[PBEsol] LiOsF6 [R-3]: cell volume per atom = 13.5 Å³/atom
[Stillinger-Weber (force field)] HgCd3SeTe3 [#156]: shear modulus (VRH average) = 20.31 GPa, E_Hill = 52.96 GPa, elastic stiffness constant C11 = 73.61 GPa, elastic stiffness constant C12 = 32.32 GPa, elastic stiffness constant C13 = 28.99 GPa, elastic stiffness constant C33 = 77.53 GPa
[HSE06] Mg2ZnHg3Se3Te3 [#8]: lattice parameter a = 7.645 Å, b lattice parameter = 13.25 Å, c lattice constant = 7.628 Å, mass density = 6.092 g/cm^3, mean NN distance = 2.650 Å, β angle of the conventional unit cell = 109.5 degrees
[PBEsol] B2CS [#122]: bulk modulus B = 222 GPa
[r2SCAN] LaPtBiO6 [P312]: me* = 0.95 m₀
[BEEF-vdW] AgGaCl4 [#82] (remark: doubtful: it relaxed to a cell whose proportions differ from the given one's by over 8%): me* = 0.54 m₀
[LDA] TiNb2Ta2N5 [#156]: calculated energy band gap = 0.00 eV
[r2SCAN] Mg3Zn4Te7 [#160]: mass density = 4.741 g/cm^3, mean NN distance = 2.689 Å, lattice parameter a = 4.416 Å, c lattice constant = 76.36 Å, Te-site bond length averaged over the 4 nearest neighbours = 2.713 Å
[PBEsol] In4NP2As [Amm2]: elastic Debye temperature θD = 265.1 K
[SevenNet-0 (machine-learned potential)] HfTi2PtS8 [#12]: cell volume per atom = 20.5 Å³/atom
[r2SCAN] SrPdRhGe2 [I-4m2]: calculated energy band gap = 0.00 eV
[r2SCAN] HgSb2Se2Cl2 [#12]: lattice parameter a = 14.83 Å, b lattice parameter = 3.969 Å, c lattice constant = 7.344 Å, mass density = 5.411 g/cm^3, mean NN distance = 2.800 Å, β angle of the conventional unit cell = 107.2 degrees
[HSE06] SrAuF5 [P-1]: E_f = -2.36 eV atom⁻¹
[r2SCAN] Zr6GaAl [#187]: lattice parameter a = 6.176 Å, c lattice constant = 5.054 Å, mass density = 6.407 g/cm^3, mean NN distance = 3.006 Å
[RPA@r²SCAN] Pd3Al2GaO6 [#12]: E_f = -1.99 eV atom⁻¹
[rVV10+U] monoclinic Cu2GeS3 [Cc], +1.5% biaxial strain in the (010) plane, other dimensions held: calculated Eg^dir = 0.562 eV; vs measured: unstrained Cu2GeS3 (Cc): band gap 1.65 eV (powder, 295 K, quantum-efficiency edge)
[PBEsol] Nb2Mn [I4/mmm]: bulk modulus B = 216 GPa
[PBEsol] Ga2CS [#122]: me* = 0.35 m₀
[r²SCAN+rVV10] Mo2O2BrCl7 [P1]: cell volume per atom = 23.4 Å³/atom
[PBEsol] Mg4STe3 [#31]: cell volume per atom = 30.3 Å³/atom
[MACE-MPA-0 (machine-learned potential)] ScHf3Ti2 [#189] (remark: without LO-TO splitting): top zone-centre optical mode = 181 cm⁻¹
[PBEsol] In2GaP2Bi [Cm]: elastic Debye temperature θD = 231.1 K
[r²SCAN0] CaAl2As2 [#166], on the lattice of CaIn2As2: calculated energy band gap = 1.39 eV
[r2SCAN] Zr2VB4 [Immm], -2.4% biaxial strain in the (001) plane: longest B–X distance (X = first-shell neighbor) = 1.737 Å, out-of-plane strain normal to (001) = 2.425 %
[r2SCAN] Ni6Ga4AlIn [I4/mmm]: softest optical mode frequency at q = 0 (negative if unstable) = 65.63 cm⁻¹
[PBEsol] NaLi5H4At2 [#21]: cell volume per atom = 15.5 Å³/atom
[PET-OMat-S (machine-learned potential)] Nb2Zn [#140]: softest optical mode frequency at q = 0 (negative if unstable) = 83.77 cm⁻¹
[r²SCAN+SOC] ZrO2 [#12]: calculated Eg^dir = 4.995 eV; vs measured: ZrO2 (monoclinic, P21/c): smallest direct gap 5.3 eV (electron energy loss spectroscopy)
[PBEsol] Mg2SeTe [#123] (remark: doubtful): directional harmonic mean hole mass ⟨1/mh*⟩⁻¹ = 0.314 m₀
[HSE06] WMn2Pt [#123]: D(E) averaged from about 0.2 eV below to about 0.2 eV above EF = 0.382 states/eV per atom, spin polarization near the Fermi level = 6.36 %, maximum local spin moment = 3.359 μB
[HSE06] ScMoN3 [Ama2]: softest optical mode frequency at q = 0 (negative if unstable) = 108.3 cm⁻¹
[HSE06] Nb2CuCS2 [#156]: softest optical mode frequency at q = 0 (negative if unstable) = 88.80 cm⁻¹